{"formula": "Cd₃Zn₃TeS₂Se₃ (101̄0)", "sg": "P31m", "case": "6.3 Å slab", "xc": "PBE", "conduction band minimum below the vacuum level [eV]": 3.82}
{"formula": "Al₂TeSe", "sg": "R3m", "case": "2D sheet, 2L", "xc": "LDA", "remark": "doubtful", "conduction band minimum below the vacuum level [eV]": 3.98}
{"formula": "1T-SnSSe", "case": "2D sheet, 1 monolayer", "xc": "vdW-DF2", "remark": "doubtful", "conduction band minimum below the vacuum level [eV]": 5.55}
{"formula": "cubic AlAs (110)", "case": "6.1 Å slab", "experimental value": "AlAs (F-43m): electron affinity = 3.5 eV (300 K)", "xc": "r2SCAN", "conduction band minimum below the vacuum level [eV]": 5.03}
{"formula": "Na2LiGaAs2", "sg": "Cmce", "case": "(110) surface, 13.9 Å film", "xc": "HSE06@PBE", "conduction band minimum below the vacuum level [eV]": 3.16}
{"formula": "LiZnN", "case": "(110) film, about 10 Å thick, with In for the outermost Li", "xc": "PBE", "conduction band minimum below the vacuum level [eV]": 3.24}
{"formula": "Al₂SeS", "case": "2D sheet", "xc": "LDA", "conduction band minimum below the vacuum level [eV]": 4.10}
{"formula": "BiSbS₃", "case": "2D sheet", "xc": "PBE", "conduction band minimum below the vacuum level [eV]": 5.21}
{"formula": "YSc2InN4", "sg": "I-4m2", "case": "(100) surface, 9.4 Å film", "xc": "PBE", "conduction band minimum below the vacuum level [eV]": 2.84}
{"formula": "beta-Ga₂O₃ (100)", "sg": "C2/m", "case": "11.9 Å slab", "experimental value": "electron affinity = 4 eV (single crystal, (100) face, photoemission spectroscopy)", "xc": "HSE06@PBE", "conduction band minimum below the vacuum level [eV]": 4.42}
{"formula": "antifluorite Na2S", "sg": "Fm-3m", "case": "(111) surface, 7.5 Å film", "xc": "r2SCAN", "conduction band minimum below the vacuum level [eV]": 1.23}
{"formula": "ZrSSe", "case": "sheet", "xc": "PBE", "conduction band minimum below the vacuum level [eV]": 5.11}
{"formula": "zinc-blende InSb", "sg": "F-43m", "case": "(110) surface, 13.8 Å film", "experimental value": "electron affinity = 4.59 eV (single crystal, (110) face, photoelectric threshold minus gap)", "xc": "revPBE", "conduction band minimum below the vacuum level [eV]": 3.61}
{"formula": "Zn₂SSe (101̄0)", "sg": "P6₃mc", "case": "13.4 Å slab", "xc": "PBEsol", "conduction band minimum below the vacuum level [eV]": 3.99}
{"formula": "indium selenide (InSe)", "case": "2D sheet", "xc": "PBEsol", "conduction band minimum below the vacuum level [eV]": 3.68}
{"formula": "WMoTeSe₃", "case": "2D sheet", "xc": "PBE", "conduction band minimum below the vacuum level [eV]": 3.56}